DFT results

ReMoW2C4 in Amm2, #38 | GGA-PBEsol | magnetic moment per atom 0.0 μB/atom
Pd3Fe in Pmmn, #59 | r²SCAN | compression modulus 184 GPa; vs expt.: Pd3Fe (atomically ordered cubic (Cu3Au type), Pm-3m): bulk modulus 188 GPa (single crystal, high-pressure single-crystal neutron diffraction)
Cu2PdTe3 in P63/mmc | r²SCAN | electrical resistivity at 300 K 61 uOhm cm
SnBi3Sr2Ba2O12 in R-3, #148 | r2SCAN+rVV10 | decomposition energy (negative if stable) 38 meV/atom | DOS at EF 0.16 per eV per atom
ordered LiMg0.5Hg0.5 in Fm-3m, #225 | phonons alone in r2SCAN, at 300 K | r2SCAN electron mean free path at room temperature 10.0 nm
B6TeO12 (01-12) in R-3, #148 | r²SCAN (remark: perhaps lowered by a distortion) | surface energy σ 0.7 J m⁻²
MgV2S4 in Pnnm | HSE | theoretical lowest direct bandgap 1.50 eV
MoAcN3 in R3c, #161, temperature: 300 | Boltzmann equation in PET-MAD, on a structure that the potential relaxed and DFT didn't | relative weight of the Wigner coherence term in κ_lat at room temperature (BTE with an ML interatomic potential) 8.79 % | four-phonon scattering fraction for heat-carrying phonons at room temperature (BTE, MLIP) 5.7 % | phonon mean free path at which the normalized cumulative κL reaches 0.5 (BTE with an MLFF, T = 300 K) 19.8 nm | BTE-calculated a-axis lattice thermal conductivity κL at room temperature using a machine learning potential (MLP) 5.50 W/m-K | lattice thermal conductivity along the b axis at room temperature from the Boltzmann transport equation with a machine-learning potential 5.50 W/m-K | c-axis lattice thermal conductivity at room temperature from the Boltzmann transport equation with a machine-learned potential 4.86 W/m-K